* RbCdCl3 [P63/mmc, no. 194], (10-10) in-plane biaxial strain of +1.5%: DFT-PBEsol computed smallest valence-to-conduction band gap at the same k-point 3.421 eV
* Sc3Ga2N5 [C2/m, no. 12]: GW (G₀W₀@r2SCAN) computed smallest valence-to-conduction band gap at the same k-point 2.677 eV
* Pb2LaNbO6 [I4/m]: DFT-PBEsol computed smallest valence-to-conduction band gap at the same k-point 1.825 eV
* CsYS2 [R-3m, no. 166]: DFT (LDA) computed smallest valence-to-conduction band gap at the same k-point 2.358 eV
* CaZn5O6 [P31m]: hybrid DFT (HSE06) computed smallest valence-to-conduction band gap at the same k-point 2.928 eV
* MgZnO2 [P4/nmm], at 4 GPa: hybrid DFT (HSE06) computed smallest valence-to-conduction band gap at the same k-point 4.839 eV [experiment: MgZnO2 (alloy, P63mc): band gap = 4.5 eV (film)]
* CsK3Au2As2 [Pm]: r2SCAN50 computed smallest valence-to-conduction band gap at the same k-point 3.446 eV
* KInC2O6 [R-3, no. 148], (0001) in-plane biaxial strain of -0.8%: GW (G₀W₀@HSE06) computed smallest valence-to-conduction band gap at the same k-point 7.903 eV
* SiGe [R3m, no. 160]: HISS computed smallest valence-to-conduction band gap at the same k-point 1.807 eV
* SrCa5P3At3 [Cm, no. 8], pressure: 1.5 GPa: DFT (r2SCAN) computed smallest valence-to-conduction band gap at the same k-point 2.223 eV
* BaHfP2O8 [C2/m], +1.5% uniaxial strain along [001]: hybrid DFT (HSE06) computed smallest valence-to-conduction band gap at the same k-point 6.862 eV
* LuRhF6 [R-3]: hybrid DFT (HSE06) (remark: doubtful: it relaxed to a cell whose proportions differ from the given one's by over 8%) computed smallest valence-to-conduction band gap at the same k-point 4.502 eV, hole effective mass (harmonic mean over directions) 9.041 m_e, G_Hill 22.37 GPa, polycrystalline Young's modulus (Hill) 43.12 GPa, second-order elastic constant C11 40.68 GPa, second-order elastic constant C12 -19.51 GPa
* geikielite (MgTiO3) [R-3, no. 148]: DFT-PBEsol computed smallest valence-to-conduction band gap at the same k-point 3.609 eV [experiment: band gap = 3.7 eV (298 K)]
* Bi2Te2O7 [C2/m, no. 12], -2% strain applied along the [100] axis: hybrid DFT (HSE06) computed smallest valence-to-conduction band gap at the same k-point 4.088 eV
* K4OBrI [I4mm, no. 107]: DFT (r2SCAN) computed smallest valence-to-conduction band gap at the same k-point 1.599 eV
* Y6MoO12 [R-3], -3% uniaxial strain along [11-20]: HSEsol computed smallest valence-to-conduction band gap at the same k-point 3.678 eV
* Na2PdH6 [Fm-3m, no. 225], uniaxially strained by +3% along [001], zero transverse strain: DD-r2SCANH computed smallest valence-to-conduction band gap at the same k-point 5.975 eV
* BaZrO3 [I4/mcm], +3% shear strain between [110] and [001]: PBE0 computed smallest valence-to-conduction band gap at the same k-point 5.356 eV [experiment: unstrained BaZrO3 (cubic perovskite, Pm-3m): smallest direct gap = 5.3 eV (Γ-Γ)]
* MgSiO3 [C2/m, no. 12], (001) in-plane biaxial strain of +2.4%: DD-RSH-CAM computed smallest valence-to-conduction band gap at the same k-point 8.727 eV [experiment: unstrained MgSiO3 (enstatite, Pbca): band gap = 8.8 eV (300 K, normal-incidence specular reflectance)]
* NaInCl4 [I-4, no. 82]: hybrid DFT (HSE06) (remark: doubtful: it relaxed to a cell whose proportions differ from the given one's by over 8%) computed smallest valence-to-conduction band gap at the same k-point 5.510 eV
* Ca2MgSe3 [P-3m1, no. 164]: hybrid DFT (HSE06) computed smallest valence-to-conduction band gap at the same k-point 3.672 eV
* CaZnOTe [P63mc]: DD-RSH-CAM computed smallest valence-to-conduction band gap at the same k-point 2.837 eV
* 4H-ZnS, pressure: 5 GPa: DD-RSH-CAM computed smallest valence-to-conduction band gap at the same k-point 4.221 eV [experiment: ZnS (4H, P63mc) at ambient pressure: band gap = 3.85 eV]
* Cs2Rb2BeAsP [R3m, no. 160]: DD-r2SCANH computed smallest valence-to-conduction band gap at the same k-point 2.356 eV
* Li2CdI4 [P-42m, no. 111], (001) in-plane biaxial strain of -1.2%: hybrid DFT (HSE06) computed smallest valence-to-conduction band gap at the same k-point 3.635 eV
* Ge7Si [Cm, no. 8], shear strain of +4.5% between the [100] and [010] directions: HISS+SOC computed smallest valence-to-conduction band gap at the same k-point 1.029 eV, elastic strain energy 7.501 meV/atom, shear stress component 2.418 GPa
* BeZnCd4Te6 [Cm, no. 8]: evGW@r2SCAN computed smallest valence-to-conduction band gap at the same k-point 2.396 eV
* Sn6Si3Ge [R3m, no. 160], pressure: 4.5 GPa: hybrid DFT (HSE06) computed smallest valence-to-conduction band gap at the same k-point 0.305 eV
* LiSr2AgAs2 [P-6m2], on the lattice of LiSr2AgP2: DFT-PBEsol computed smallest valence-to-conduction band gap at the same k-point 0.543 eV
* YRhTe [F-43m, no. 216], (111) in-plane biaxial strain of -2.4%: r2SCAN0 computed smallest valence-to-conduction band gap at the same k-point 1.630 eV
* zinc-blende BP, -3% biaxial strain in (110), no Poisson relaxation: DFT-PBEsol computed smallest valence-to-conduction band gap at the same k-point 3.142 eV [experiment: BP (F-43m): smallest direct gap = 4.25 eV (film, photo- and electroreflectance)]
* CaO2 [Pna21, no. 33], (001) in-plane biaxial strain of -3%: hybrid DFT (HSE06) computed smallest valence-to-conduction band gap at the same k-point 5.874 eV